First-principles data

tetragonal Li2Si2Sr (space group #139) by r2SCAN+D4 => average DOS within approximately ±0.2 eV of the Fermi level 0.345 states/eV per atom
monoclinic AgAl5Cu4 (space group #12), uniaxial strain ε = +1.2% along [010] by r2SCAN => V/N 15 Å^3/atom
hexagonal C3NbTa2 (space group #174) by revPBE => average DOS within approximately ±0.2 eV of the Fermi level 0.678 states/eV per atom
cubic strontium tin oxide (space group #221) by PBE => V/N 14 Å^3/atom [measured: SrSnO3 (Pnma): volume 13.13 Å³/atom (diffraction)]
monoclinic Mo2S7SeW2 (space group #6), uniaxial strain ε = -2% along [010] by HSE06@PBE => calculated direct band gap 1.766 eV
orthorhombic B2FeNi3 (space group #42) by AM05 (remark: not the ground state) => magnetic moment per atom 0.3 μB per atom
tetragonal Hf2O8SiTi (space group #119) by B3LYP => calculated band gap 5.7 eV
hexagonal ordered Si0.5Ge0.5 (space group #194), keeping the SiSn lattice by optB86b-vdW => average DOS within approximately ±0.2 eV of the Fermi level 0.571 states/eV per atom
trigonal GaNaSeTe (space group #156), keeping the InGaSeTe lattice by PBE+D3(BJ) => average DOS within approximately ±0.2 eV of the Fermi level 0.626 states/eV per atom
tetragonal C2GaInMn6 (space group #123) by PBE => magnetic moment per atom 1.0 μB per atom
Cd2MgS2Se (space group P3m1) by PET-OMat-S (machine-learned potential) => elastic tensor component C44 14.65 GPa
tetragonal BaFe2P2 (space group #139) by PBE => V/N 18 Å^3/atom [measured: volume 18.35 Å³/atom (diffraction)]
hexagonal MnS (manganous sulfide) (space group #194), uniaxial strain ε = -1.2% along [0001] by PBE => largest single-site spin moment (m_max) 3.918 μ_B, ΔE vs. the undeformed cell 1.091 meV per atom, uniaxial stress (+ tensile, − compressive) -1.635 GPa [measured: unstrained MnS (α, Fm-3m): ordered moment 5 μB (for Mn, 4.2 K)]
Ga4HfGeSi2O14 (space group Cm) by PBEsol => V/N 11 Å^3/atom
monoclinic PdRuSi2 (space group #11) by PET-OMat-S (machine-learned potential) => V/N 14 Å^3/atom
rhombohedral Hf3N8Si3 (space group #146) by PBE (remark: without LO-TO splitting) => highest phonon wavenumber at q = 0 (without LO–TO splitting) 897 cm⁻¹